{"formula": "rhombohedral antimony", "case": "(11-20) surface, 8.8 Å thick layer", "xc": "LDA", "remark": "doubtful", "D(E) averaged from about 0.2 eV below to about 0.2 eV above EF [states/eV per atom]": 0.177}
{"formula": "tetragonal Zn2SeS", "sg": "P-4m2, No. 115", "xc": "PBEsol", "crystal density [g cm⁻³]": 4.846, "avg. NN distance rNN [angstrom]": 2.358, "avg. distance from S to its 4 NNs [angstrom]": 2.337, "avg. distance from Se to its 4 NNs [angstrom]": 2.421}
{"formula": "soda niter (sodium nitrate)", "case": "Cl dopant on an O site (Cl_{O}), 4.17% Cl-doped", "xc": "LDA", "net spin magnetisation per cell [μB]": 1, "largest single-site spin moment (m_max) [μB]": 0.351}
{"formula": "trigonal scandium copper sulfide ScCuS2", "sg": "P3m1, No. 156", "case": "(11-20) surface, 5.6 Å thick layer", "xc": "HSEsol", "calculated VBM–CBM gap [eV]": 1.94, "measured": "bulk ScCuS2 (P3m1): band gap = 2.05 eV (powder, diffuse reflection spectroscopy)"}
{"formula": "Na4ZrCO6", "sg": "C2", "case": "(100) surface, 4.7 Å film", "xc": "PBE", "valence band maximum below the vacuum level [eV]": 4.14}
{"formula": "monoclinic tungsten molybdenum silicide WMoSi4", "sg": "C2/m, No. 12", "case": "(100) surface, 15.7 Å thick layer", "xc": "revPBE", "vacuum work function [eV]": 4.40}
{"formula": "orthorhombic Mo9B5P", "sg": "Cmmm, No. 65", "case": "dopants close together", "xc": "PBE", "D(E) averaged from about 0.4 eV below to about 0.4 eV above EF [states/eV per atom]": 0.586, "pair binding energy (negative = bound) [eV]": -0.032}
{"formula": "trigonal gallium aluminum phosphide Ga3AlP4", "sg": "P3m1, No. 156", "case": "neutral vacancy on the P sublattice (V_{P}) (site 3 of 4), 32-atom host supercell", "xc": "PBEsol", "remark": "doubtful: the moment doesn't fit the electron count, so bands are partly filled on this k-mesh", "net spin magnetisation per cell [μB]": 0.557, "largest single-site spin moment (m_max) [μB]": 0.051}
{"formula": "GeSc2Te4", "sg": "I-4m2", "case": "(100) surface, 8.9 Å film", "xc": "PBEsol", "remark": "doubtful: it includes the strain energy of another functional's geometry", "surface formation energy [J/m^2]": 0.35}
{"formula": "orthorhombic palladium nickel germanide PdNiGe", "sg": "Amm2, No. 38", "case": "(010) surface, 22.2 Å thick layer", "xc": "r2SCAN", "vacuum work function [eV]": 4.67}
{"formula": "tetragonal Y-Ag compound YAg2", "sg": "I4/mmm, No. 139", "case": "(100) surface, 9.1 Å thick layer", "xc": "LDA", "avg. NN distance rNN [angstrom]": 2.890, "film thickness (nucleus to nucleus) [angstrom]": 7.267, "minimum distance between any two atoms [angstrom]": 2.866}
{"formula": "chalcostibite copper antimony disulfide", "case": "(100) surface, 9.0 Å thick layer", "xc": "HSE06", "calculated lowest direct band-gap energy E_dir [eV]": 1.322, "measured": "bulk CuSbS2 (orthorhombic chalcostibite, Pnma): smallest direct gap = 1.41 eV (powder, UV-VIS-NIR diffuse reflectance)"}
{"formula": "1T-PtSSe", "case": "2D sheet, layer number N = 1", "xc": "rev-vdW-DF2", "remark": "doubtful", "EA [eV]": 4.72}
{"formula": "trigonal sodium lithium fluoride Na2LiF3", "sg": "P-3m1, No. 164", "case": "(10-10) surface, 5.5 Å thick layer", "xc": "PBE", "calculated lowest direct band-gap energy E_dir [eV]": 5.757}
{"formula": "Si4CGe3", "sg": "Amm2", "xc": "LDA", "D(E) averaged from about 0.4 eV below to about 0.4 eV above EF [states/eV per atom]": 0.143}
{"formula": "trigonal Ti3CN2", "sg": "P-3m1, No. 164", "xc": "TPSS", "D(E) averaged from about 0.4 eV below to about 0.4 eV above EF [states/eV per atom]": 0.371}
{"formula": "W2Mo2Se3STe4", "case": "sheet", "xc": "revPBE", "remark": "doubtful", "valence band maximum below the vacuum level [eV]": 5.37}
{"formula": "Mg4CdS5", "sg": "R3m", "case": "I substituting for S (site 1 of 5), 6.67% I", "xc": "LDA", "remark": "doubtful", "net spin magnetisation per cell [μB]": 0.001, "largest single-site spin moment (m_max) [μB]": 0.000}
{"formula": "trigonal nickel metaphosphate", "sg": "P-31m, No. 162", "xc": "PBEsol", "remark": "not the ground state", "largest single-site spin moment (m_max) [μB]": 1.632}
{"formula": "monoclinic Hg2SSe", "sg": "Cm, No. 8", "xc": "PET-OMat-S (machine-learned potential)", "mean atomic volume [Å3/atom]": 28.9}
{"formula": "monoclinic Cd5STe4", "sg": "Cm, No. 8", "case": "P dopant on a Te site (P_{Te}) (site 1 of 4), 1 in every 12 substituted", "xc": "r2SCAN", "energy of substitution [eV]": 1.68}
{"formula": "ceria (cerium dioxide)", "sg": "Fm-3m, No. 225", "case": "(111) surface, 6.3 Å thick layer", "xc": "PBE", "EA [eV]": 4.47, "measured": "CeO2 (Fm-3m): electron affinity = 4 eV (from conduction band minimum versus vacuum)"}
{"formula": "monoclinic InYSi2O7", "sg": "C2, No. 5", "xc": "PBEsol", "calculated VBM–CBM gap [eV]": 3.29}
{"formula": "tetragonal indium aluminum antimonide InAl2Sb3", "sg": "I-4m2, No. 119", "case": "neutral Sb-on-Al antisite (Sb_{Al}), 30-atom host supercell", "xc": "r2SCAN", "avg. 1NN radial relaxation around the defect (+ outward, − inward) [angstrom]": 0.268, "maximum host-atom displacement [angstrom]": 0.278}